First-principles data

Task: estimate the HSE06 result for the (110) facet of cubic Rb$_{2}$AgRhCl$_{6}$ (#225) (10.5-Å-thick slab).
Answer: calculated smallest direct gap 1.647 eV

Q: What does r2SCAN+rVV10 give for cubic TiFe$_{3}$C (#221)?
A: The density of states within about 0.4 eV of the Fermi level is 0.530 states/eV per atom.

Q: What does LDA give for the (110) facet of cubic CaAuBi (19.4-Å-thick slab)?
A: The density of states within about 0.2 eV of the Fermi level is 0.143 states/eV per atom.

Task: estimate the r2SCAN result for MgCd2Te3 (Cc).
Answer: formation energy -0.73 eV/atom

Q: What does r2SCAN give for trigonal BaCu$_{2}$GeS$_{4}$ (#152)?
A: The calculated widest gap near the Fermi level is 1.455 eV and the calculated gap between filled and empty levels is 1.455 eV.
Experiment gives it a band gap of 2.49 eV (UV-vis diffuse reflectance).

Q: What does r2SCAN+rVV10 give for the (110) facet of tetragonal Ir$_{2}$PtNiAl$_{4}$ (#99) (10.4-Å-thick slab)?
A: The work function is 5.06 eV.

Q: What does PBEsol give for an In-on-Mn substitution in tetragonal MnGaGe (#129) (substituted fraction x = 1/8)?
A: The density of states within about 0.4 eV of the Fermi level is 0.601 states/eV per atom, the spin polarisation near the Fermi level is -33.28 %, the net spin moment of the cell is 10 μB and the largest spin moment on one atom is 2.142 μB.

Q: What does DD-PBE0 give for Sn substituting for Ge in GeS2 (P42/nmc) (1 in 8)?
A: The calculated widest gap near the Fermi level is 2.468 eV and the calculated gap between filled and empty levels is 2.468 eV.
When undoped GeS2 (amorphous) is measured, the optical gap is 3.07 eV.

Q: What does PBEsol give for a Hf-on-Ti substitution in cubic ZrTiMoCu (#216) (substituted fraction x = 1/8)?
A: The density of states within about 0.4 eV of the Fermi level is 0.763 states/eV per atom.

Q: What does r2SCAN+D3(BJ) give for the (001) surface of K2RuBr6 (C2/m) (11.8 Å film)?
A: The ionization potential is 5.69 eV.

Task: estimate the HSE06 result for the (010) facet of monoclinic Pb$_{5}$CdSe$_{6}$ (#12) (12.8-Å-thick slab).
Answer: calculated band gap 1.64 eV

Q: What does r2SCAN give for an Ir-on-Ni substitution in rhombohedral Ba$_{3}$NiO$_{4}$ (#167) (substituted fraction x = 1/4)?
A: The net spin moment of the cell is 7 μB.

Q: What does r2SCAN+SOC give for a neutral Zn-on-Ge antisite in BaAuZn2Ge (I4mm) (25-atom cell)?
A: The density of states within about 0.4 eV of the Fermi level is 0.361 states/eV per atom.

Task: estimate the SevenNet-0 (machine-learned potential) result for Ba substituting for La in LaPd5P (P4/mmm) (1 in 4).
Answer: substitution energy 1.83 eV

Task: estimate the LDA result for a neutral missing N atom (next to 2 In and 4 Sc) in monoclinic Sc$_{3}$In$_{2}$AlN$_{6}$ (#10) (24-atom supercell).
Answer: calculated gap between filled and empty levels 0.000 eV

Q: What does optB88-vdW give for a Zr-on-Sc substitution (14-fold site) in tetragonal Sc$_{3}$VRu$_{4}$ (#123) (substituted fraction x = 1/12) (remark: doubtful)?
A: The density of states within about 0.4 eV of the Fermi level is 0.579 states/eV per atom.

Q: What does N12-SX give for the (11$\bar{2}$0) facet of rhombohedral ordered Cs$_{0.8}$K$_{0.2}$H (#166) (8.6-Å-thick slab)?
A: The ionization potential is 3.43 eV.

Task: estimate the PBEsol result for a Ni-on-Co substitution in tetragonal Y$_{2}$RuCo (#123) (substituted fraction x = 1/8).
Answer: density of states within about 0.4 eV of the Fermi level 0.760 states/eV per atom and net spin moment of the cell 0.014 μB

Task: estimate the MS1 result for tetragonal YNpSb$_{2}$ (#123).
Answer: formation energy -0.56 eV/atom

Q: What does r2SCAN give for triclinic Cs$_{4}$Cu$_{3}$NiAs$_{4}$ (#1)?
A: The volume is 31.2 Å³/atom.

Q: What does HISS give for a neutral interstitial C atom in hexagonal MgLaSn (#194) (36-atom supercell)?
A: The density of states within about 0.4 eV of the Fermi level is 0.374 states/eV per atom.

Q: What does PET-OMat-S (machine-learned potential) give for the (10$\bar{1}$1) facet of rhombohedral IrPd$_{2}$Sn$_{4}$ (#166) (10.8-Å-thick slab)?
A: The surface energy is 0.68 J/m2.

Task: estimate the HSE06 result for neutral antisite Pb on the S sublattice in monoclinic MgPbSSe (#10) (32-atom simulation cell, with respect to the elemental phases) (remark: doubtful: it includes the strain energy of another functional's geometry).
Answer: formation energy 3.71 eV

Q: What does LDA give for a nanosheet of orthorhombic TaMoTe$_{4}$ (#31) (2L)?
A: The density of states within about 0.2 eV of the Fermi level is 0.452 states/eV per atom.

Q: What does PBEsol give for a vanadium-on-Ti substitution (next to 12 Co, 2 Ta and 2 Ti) in orthorhombic Ti$_{2}$TaMoCo$_{8}$ (#25) (substituted fraction x = 1/4)?
A: The density of states within about 0.4 eV of the Fermi level is 1.557 states/eV per atom, the spin polarisation near the Fermi level is -8.21 %, the net spin moment of the cell is 4.571 μB and the largest spin moment on one atom is 0.346 μB.

Task: estimate the r2SCAN result for the (100) facet of tetragonal ordered In$_{0.2}$Ga$_{0.8}$As$_{0.4}$Sb$_{0.6}$ (#119) (4.3-Å-thick slab).
Answer: ionization potential 4.81 eV

Q: What does PET-OMat-S (machine-learned potential) give for AgCdAlTe3 (Cm)?
A: The lowest optical phonon at the zone centre (negative if imaginary) is 30.48 cm⁻¹.

Q: What does r2SCAN give for an O-on-N substitution (site 2 of 4) in orthorhombic Sc$_{5}$GaN$_{6}$ (#47) (substituted fraction x = 1/24)?
A: The substitution energy is -3.02 eV.

Q: What does HSE06 give for the (10$\bar{1}$0) facet of hexagonal AgF (#194) (7.9-Å-thick slab)?
A: The electron affinity is 4.85 eV.

Task: estimate the PET-OMat-S (machine-learned potential) result for monoclinic ordered Ag$_{2}$Te$_{1.5}$Se$_{0.5}$S (#8).
Answer: volume 26.9 Å³/atom

Task: estimate the r2SCAN+D3(BJ) result for a neutral missing Nb atom in monoclinic BaNb$_{2}$O$_{6}$ (#12) (27-atom supercell).
Answer: net spin moment of the cell 3 μB and largest spin moment on one atom 0.668 μB

Q: What does PBEsol give for the (010) facet of monoclinic MnFe$_{4}$PtNi$_{2}$ (#8) (6.8-Å-thick slab)?
A: The surface energy is 2.42 J/m2.